Simulation summary

AM05 predicts that orthorhombic Ba₂O₆TiZr (Pmm2, orthorhombic) (-2.25% biaxial strain parallel to (001), zero out-of-plane strain) (remark: doubtful: it includes the strain energy of another functional's geometry) has a strain energy per atom of -4.556 meV/atom.

DFT (PBEsol) gives TaMoN2 (P-6m2) a density of states within about 0.2 eV of the Fermi energy of 0.457 states/eV per atom and an average vF of 4.778 10⁵ m/s.

PET-OMat-S (machine-learned potential) predicts that trigonal AuCdSn₂ (P3̄m1, trigonal) has an atomic volume of 27 Å3/atom.

DFT (PBE) predicts that hexagonal C₂SiTi (P6₃mc, hexagonal) (-0.8% biaxial strain parallel to (112̄0)) (remark: doubtful) has a static dielectric constant κ of 19.

vdW-DF-cx gives trigonal Ag₅Au₄Sb₃ (P3m1, trigonal) a formation energy per atom of 0.1 eV atom⁻¹.

DFT (PBE) predicts that an atomically thin sheet of MoTe₄V has a density of states within about 0.2 eV of the Fermi energy of 0.474 states/eV per atom.

Experiment gives S2Si (I-42d) a volume of 21.34 Å³/atom (diffraction). revPBE gives tetragonal S₂Si an atomic volume of 24 Å3/atom.

DFT (LDA) gives InB7N8 (Imm2) an atomic volume of 10 Å3/atom.

PBE+D3(BJ) predicts that hexagonal N₂SnZn (P6̄m2, hexagonal) has an atomic volume of 15 Å3/atom.

Experiment gives unstrained Tm (hexagonal, P63/mmc) an ordered moment of 7 μB (for Tm, neutron diffraction). DFT (LDA) predicts that hcp Tm (P63/mmc) (-3% biaxial strain in the (0001) plane) has a maximum spin magnetic moment on a single atom of 1.176 μ_B, a strain energy per atom of 14.03 meV/atom and a mean in-plane stress σ∥ (positive = tensile) of -2.759 GPa.

MACE-MPA-0 (machine-learned potential) predicts that orthorhombic F₄Li₂Mn (Cmmm, orthorhombic) (-2% biaxial strain parallel to (001)) has an atomic volume of 12 Å3/atom.

In experiments on unstrained HfO2 (P21/c), the volume is 11.53 Å³/atom (diffraction). revPBE gives tetragonal HfO₂ (+1.5% biaxial strain parallel to (110)) an atomic volume of 12 Å3/atom.

DFT (LDA) gives an atomically thin sheet of GaSbSe₃ (strained +3% along both in-plane axes) (remark: doubtful) a density of states within about 0.2 eV of the Fermi energy of 0.262 states/eV per atom.

GFN1-xTB (tight binding) predicts that monoclinic AlAs₃GaIn (Cm, monoclinic) (uniaxially strained by +1% along [001]) has a strain energy per atom of 0.308 meV/atom and a σ_uniaxial (tensile > 0) of 0.419 GPa.

DFT (PBE) predicts that Al4SbP3 (P-43m) has an atomic volume of 23 Å3/atom.

DFT (PBE) predicts that Sn2GeS3 (P-3m1) (remark: doubtful) has a C44 of 49.98 GPa, a ν (Hill average) of 0.244, a speed of sound (longitudinal, polycrystalline) of 4.635 km s⁻¹, a transverse elastic wave velocity in the polycrystal of 2.698 km s⁻¹ and an elastic-constant Debye temperature TD of 312.1 K.

DFT (PBEsol) predicts that TaInS2 (P-6m2) (+0.5% uniaxial strain along [1-100]) has a density of states within about 0.2 eV of the Fermi energy of 0.313 states/eV per atom, an average vF of 5.024 10⁵ m/s, a strain energy per atom of 0.160 meV/atom and a σ_uniaxial (tensile > 0) of 0.724 GPa.

In the lab, Ni (Fm-3m) shows a saturation moment per atom of 0.604 μB (fcc, 0 K). DFT (PBEsol) gives cubic Ni (Fm3̄m, cubic) a magnetization M of 0.6 μ_B/atom.

optB86b-vdW gives monoclinic Co₂PdPtSi₄ (Pm, monoclinic) a DOS(EF) of 0.238 states/eV per atom.

rigid-ion Morse (force field) gives ScAlO3 perovskite (Pnma) (+1.5% biaxial strain in the (010) plane) a strain energy per atom of 5.368 meV/atom and a mean in-plane stress σ∥ (positive = tensile) of 5.837 GPa.

As measured, Si0.75Ge0.25 (diamond-type random alloy, Fd-3m) has a highest zone-centre phonon of 502 cm⁻¹ (film, 300 K, Raman scattering). Tersoff (force field) predicts that rhombohedral GeSi₃ (R3m, rhombohedral) (pressure: 1.5 GPa) (remark: without LO-TO splitting) has a highest optical phonon frequency at Γ of 529 1/cm.

DFT (LDA) predicts that orthorhombic O₆TiZr₂ (Immm, orthorhombic) has an a-axis lattice constant of 3.516 Å, a cell length b of 4.944 Å, a unit-cell parameter c of 10.42 Å, a ρ_calc of 5.982 g/cm3, an average distance from each atom to its closest neighbor of 2.099 Å and a shortest Ti–neighbor distance in the first coordination shell of 2.073 Å.

PBE+D3(BJ) predicts that tetragonal Br₂CuLi (P4̄m2, tetragonal) (+1.5% biaxial strain parallel to (001)) has a static dielectric constant κ of 6.

DFT (PBEsol) gives monoclinic MoPtSi₄Ti₂ (Pm, monoclinic) (+3% biaxial strain parallel to (001), zero out-of-plane strain) a density of states within about 0.2 eV of the Fermi energy of 0.766 states/eV per atom, a strain energy per atom of 28.05 meV/atom and a mean in-plane stress σ∥ (positive = tensile) of 9.977 GPa.